When Au6TeO6 (R-3) is calculated with PBEsol, the average DOS within approximately ±0.4 eV of the Fermi level is 0.348 states/eV per atom, the single-crystal elastic constant C11 is 93.47 GPa, the single-crystal elastic constant C12 is 51.83 GPa, the single-crystal elastic constant C13 is 55.17 GPa, the single-crystal elastic constant C33 is 75.71 GPa and the single-crystal elastic constant C44 is 10.94 GPa.

When Al2CO (R-3m) is calculated with PBEsol, the ΔHf is -1.29 eV atom⁻¹.

When Cu2CdSiTeS3 (Cm) is calculated with HSE06, the density ρ is 4.756 g cm⁻³, the ⟨dNN⟩ is 2.290 Å, the unit-cell parameter a is 8.041 Å, the length of lattice vector b is 7.940 Å, the unit-cell parameter c is 6.617 Å and the angle between the a and c axes of the conventional cell is 125.7 deg.

When BaCaSr2Au8 (C2/m) is calculated with r2SCAN+D3(BJ)-ATM (remark: doubtful: the cell and its end members may not have kept one structure), the energy of mixing ΔE_mix (reference states: BaSrAu4 and CaSrAu4, both in space group Immm) is 10.47 meV per atom.

We ran PBEsol+DMFT on Sc2TiN3 (Immm) (lattice fixed to that of Sc2ZrN3) and found that its largest persistent d-electron local moment in the paramagnet is 0.094 μB, its max. d-shell μ_inst is 1.367 μB and its m*/m_band is 1.137.

When CaAl2Ge2O8 (P-3) is calculated with rigid-ion Morse (force field), the atomic volume is 13.4 Å^3/atom.

When ordered In0.5Al0.5P (I-42d) (+1.5% equibiaxial strain in (001)) is calculated with HSE06, the (001) out-of-plane strain is -1.564 %.

When N2S3O2 (C2/c) (pressurized to 2 GPa) is calculated with r2SCAN+D3(BJ), the atomic volume is 15.1 Å^3/atom.

When BaAu2GaGe (I-4m2) is calculated with PBEsol, the electrical resistivity at 300 K is 24.9 micro-ohm cm.

We ran rigid-ion Morse (force field) on GdScO3 (Pnma) (-2% uniaxial strain along [001]) and found that its frequency of the lowest Γ-point optical mode (negative values denote imaginary frequencies) is 69.77 1/cm.

When GaAl2SbAs2 (Imm2) is calculated with MN12-SX, the computed E_gap is 1.68 eV.

We ran r2SCAN+D4 on Li2TlI3 (P-4m2) (pressurized to 4 GPa) and found that its atomic volume is 29.2 Å^3/atom.

We ran HSE06 on HfSiO4 (I41/amd) (+1% biaxial strain in the (110) plane) and found that its atomic volume is 10.9 Å^3/atom. In the lab, unstrained HfSiO4 (I41/amd) shows a volume of 10.73 Å³/atom (diffraction).

When CaAlGa3O7 (P1) (uniaxial strain ∥ [010]: +2%) is calculated with PBEsol (remark: doubtful: the cell isn't fully relaxed), the frequency of the lowest Γ-point optical mode (negative values denote imaginary frequencies) is 77.98 1/cm.

When HfPtAgCu (I-4m2) (lattice fixed to that of HfPtPdCu) is calculated with PBEsol, the average DOS within approximately ±0.2 eV of the Fermi level is 0.455 states/eV per atom, the average vF is 3.168 10⁵ m/s, the direction-averaged Drude plasma frequency is 3.308 eV, the intraband plasma frequency ωp (E ∥ ab) is 3.695 eV, the ħω_p,c is 2.349 eV and the bulk resistivity × MFP, directional mean is 20.27 10⁻¹⁶ Ω m².

When ordered In0.6Al0.4P (I-4m2) (+1% equibiaxial strain in (001)) is calculated with PBEsol, the atomic volume is 23.5 Å^3/atom.

When B3AlP3As (Amm2) is calculated with r2SCAN+SOC, the ΔHf is -0.16 eV atom⁻¹.

We ran vdW-DF3-opt1 on TiMo2Al9 (Fmmm) and found that its ΔHf is -0.35 eV atom⁻¹.

When AgCuZnSiSe4 (I-4) (-0.5% equibiaxial strain in (100)) is calculated with HSE06, the computed Eg (direct) is 1.436 eV, the strain energy is 0.242 meV per atom and the average in-plane stress (tensile positive) is -0.346 GPa.

When MgSc2HfO6 (R3) is calculated with vdW-DF-C09 (remark: doubtful: it includes the strain energy of another functional's geometry), the ΔHf is -3.75 eV atom⁻¹.

We ran PBEsol on wurtzite boron phosphide and found that its atomic volume is 11.6 Å^3/atom. Experiment gives BP (F-43m) a volume of 11.68 Å³/atom (diffraction).

When ScPt2Zn2Ga2 (R-3m) is calculated with SCAN, the average DOS within approximately ±0.2 eV of the Fermi level is 0.341 states/eV per atom.

We ran r2SCAN on CaZn4S5 (I-4m2) and found that its density ρ is 3.569 g cm⁻³, its ⟨dNN⟩ is 2.381 Å, its unit-cell parameter a is 3.901 Å, its unit-cell parameter c is 28.25 Å and its mean distance between the sulfur site and the 4 closest atoms is 2.413 Å.

We ran optB86b-vdW on ordered GeS0.5Se0.25Te0.25 (Cm) and found that its CBM effective mass is 0.14 m_0.